With PET-OMat-S+D3(BJ) (machine-learned potential), we obtain for LuBi2O4Cl (P4/mmm) (-0.5% biaxial strain in the (001) plane) an energy relative to the unstrained structure of 0.639 meV/atom and a mean in-plane stress σ$_∥$ (positive = tensile) of -1.283 GPa. With DFT (PBE), we obtain for Cu3Ge (P-6m2) (-0.75% biaxial strain in the (0001) plane) a cell volume per atom of 13.4 Å3/atom. As measured, Ba2NaOsO6 (Fm-3m) has a = 8.281 Å (time-of-flight neutron powder diffraction). With DFT (PBE), we obtain for Ba2NaOsO6 (Fm-3m) a unit-cell parameter a of 8.365 Å, a density ρ of 6.626 g cm⁻³ and an average nearest-neighbor distance of 2.154 Å. Calculations on O$_5$SbTa (Pm) (+1.2% axial strain in the [010] direction) with HSE06@PBE yield a computed E$_g$ of 2.52 eV. Calculations on BSc$_3$Sn (Pm$\bar{3}$m) with DFT (PBE) (remark: without LO-TO splitting) yield a highest optical phonon frequency at Γ of 471 1/cm. Calculations on Ge$_4$Ni$_3$Pd (Pm) (strained +4.5% in shear between [001] and [010]) with LAK yield a mean density of states in a window of roughly ±0.2 eV centred on E$_F$ of 0.301 states/eV per atom. Calculations on Al$_4$As$_2$NSb (Pm) with DFT (PBE) yield a density ρ of 3.939 g cm⁻³, an average nearest-neighbor distance of 2.224 Å, a unit-cell parameter a of 5.434 Å, a b-axis length of 3.844 Å, a c lattice constant of 7.941 Å and a β (conventional cell) of 90.26 °. When SnSe2 (P-3m1) is measured, the volume is 25.73 Å³/atom (diffraction). With revPBE+D3(BJ), we obtain for 1T-SnSe2 (P-3m1) a cell volume per atom of 24.8 Å3/atom.